With SevenNet-l3i5 (machine-learned potential), we obtain for trigonal MnFe2Ni9 (P-3m1, #164) (+3% biaxial strain in the (0001) plane) an E_strain of 21.65 meV/atom and a mean biaxial stress (tension positive) of 9.844 GPa.

Calculations on a nanosheet of Nb2W2MoS10 with r²SCAN yield a vacuum work function of 5.99 eV.

With GFN1-xTB (tight binding), we obtain for WS3 (P4/nmm) (at 3 GPa) (remark: doubtful: it relaxed to a cell whose proportions differ from the given one's by over 8%) a volume of 25.1 Å^3/atom.

Calculations on rhombohedral ordered GeTe0.25Se0.75 (R3m, #160) with LDA yield an elastic constant C44 of 41.67 GPa, a polycrystalline Poisson's ratio ν (Hill average) of 0.228, a longitudinal sound velocity vl (polycrystalline) of 3.959 km s⁻¹, a S-wave velocity of the polycrystalline material of 2.352 km s⁻¹ and a Debye temperature derived from elastic moduli of 273.6 K.

With PET-OMat-S (machine-learned potential), we obtain for tetragonal ordered Nb0.5Ta0.5W (P4mm, #99) a bulk modulus of 228 GPa.

With r²SCAN, we obtain for monoclinic LiNiP2O7 (C2, #5) (-1.6% biaxial strain in the (100) plane) a unit-cell parameter a of 6.626 Å, a unit cell dimension b of 7.770 Å, a c-axis length of 4.367 Å, a crystallographic density Dx of 3.680 g/cm3, a ⟨dNN⟩ of 1.594 Å and a shortest Ni–neighbor distance in the first coordination shell of 1.857 Å.

Calculations on In3GaN4 (P-43m) with PET-OMat-S+D3(BJ) (machine-learned potential) yield a volume of 14.6 Å^3/atom.

Calculations on orthorhombic TmEu2Pt2Ga9 (Immm, #71) with PBE+U yield a unit-cell parameter a of 4.344 Å, a unit cell dimension b of 10.04 Å and a c-axis length of 12.71 Å.

Calculations on rhombohedral Zr2CN (R-3m, #166) (-0.5% biaxial strain in the (0001) plane) with rev-vdW-DF2 yield a DOS within ~0.2 eV of EF of 0.254 states/eV per atom and a Fermi velocity averaged over the Fermi surface of 8.112 10⁵ m/s.

With PET-OMat-S (machine-learned potential), we obtain for TiAl3-type TaGa3 a ΔEf of -0.16 eV atom⁻¹.

Calculations on CoNi4Cu5 (P-6m2) with rev-vdW-DF2 (remark: doubtful) yield a DOS within ~0.2 eV of EF of 1.163 states/eV per atom.

Calculations on rhombohedral CaCNSb (R3m, #160) (at 0.5 GPa) with PBEsol yield a dilatation ΔV/V of -1.898 %.

Calculations on tetragonal HfGeSi2O8 (I-4m2, #119) (+0.8% biaxial strain in the (001) plane) with PBE0@PBE yield a calculated minimum direct band gap of 3.550 eV.

With r²SCAN, we obtain for trigonal TaWS2Se2 (P3m1, #156) (+1.5% biaxial strain in the (0001) plane, other dimensions held) a calculated electronic band gap of 0.00 eV.

With PBEsol, we obtain for cubic niobium iron antimonide (F-43m, #216) (+4.5% uniaxial strain along [001], other dimensions held) a ⟨dNN⟩ of 2.590 Å, a shortest Sb–neighbor distance in the first coordination shell of 2.590 Å and a maximum first-shell Sb–neighbour separation r_max of 2.590 Å.

Calculations on rhombohedral WSiC2 (R3m, #160) (+0.75% uniaxial strain along [0001]) with PBEsol yield a DOS within ~0.2 eV of EF of 0.398 states/eV per atom and a Fermi velocity averaged over the Fermi surface of 3.419 10⁵ m/s.

Calculations on tetragonal HfSnSi2O8 (I-4m2, #119) (+2% biaxial strain in the (110) plane) with PBE yield an εzz (z normal to the (110) plane) of -2.317 %.

With PBE, we obtain for orthorhombic AgPt2YO4 (Immm, #71) (on the lattice of AgPt2BiO4) a DOS within ~0.2 eV of EF of 0.881 states/eV per atom.

With PBE, we obtain for hexagonal TaCrN2 (P-6m2, #187) (on the lattice of TaVN2) a DOS within ~0.2 eV of EF of 0.630 states/eV per atom, a Fermi velocity averaged over the Fermi surface of 1.885 10⁵ m/s, a degree of spin polarisation around EF of 74.80 % and a maximum local spin moment of 0.845 μ_B.

Calculations on orthorhombic ordered Ga0.5Al0.5P (Pmc2_1, #26) (+3.38% shear strain between [010] and [001]) with GLLB-SC yield an electron band mass of 0.32 mₑ.

Calculations on orthorhombic NbVN2 (Pmm2, #25) (+0.75% biaxial strain in the (001) plane) with PBEsol yield a maximum first-shell N–neighbour separation r_max of 2.175 Å and an εzz (z normal to the (001) plane) of -0.410 %.

With PBE, we obtain for a nanosheet of ZrSnN2Cl2 (+2% biaxial strain in its plane) an IP of 7.07 eV.

Calculations on BaHfO2S (P4mm) with PBE yield a ΔEf of -2.82 eV atom⁻¹.

Calculations on monoclinic Ta3W2Ru5 (P2/m, #10) (+2% biaxial strain in the (001) plane, other dimensions held) with PBE yield a DOS within ~0.2 eV of EF of 0.627 states/eV per atom and a mean biaxial stress (tension positive) of 10.69 GPa.

Calculations on Li2InV (P63/mmc) (at 2 GPa) with PBEsol yield a volume of 18.1 Å^3/atom.

Calculations on ZrTiSi2O8 (P321) (P321 order with 0% unlike pairs) with PBE0 yield a calculated electronic band gap of 6.16 eV.

With CHGNet 0.3.0 (machine-learned potential), we obtain for body-centered cubic molybdenum (at 3 GPa) a volume of 15.7 Å^3/atom. As measured, Mo (Im-3m) at ambient pressure has a volume of 15.58 Å³/atom (diffraction).

With r²SCAN, we obtain for rhombohedral Bi2FeAlO6 (R3, #146) (+1% biaxial strain in the (0001) plane) (remark: not the ground state) a calculated electronic band gap of 1.74 eV.

With optB88-vdW, we obtain for monoclinic tetrachlorostannane (P2/c, #13) (remark: doubtful) a directionally averaged hole effective mass (harmonic mean) of 1.524 mₑ.

Calculations on Cs2MnO2 (Ibam) with PBE+U yield a unit-cell parameter a of 7.919 Å, a unit cell dimension b of 11.25 Å and a c-axis length of 5.597 Å.

Calculations on La3Ti2AlO9 (P4/mmm) with PBEsol yield a volume of 11.5 Å^3/atom.

Calculations on Cs2RuCl6 (Fm-3m) (+0.75% uniaxial strain along [001]) with PBEsol yield a volume of 28.6 Å^3/atom.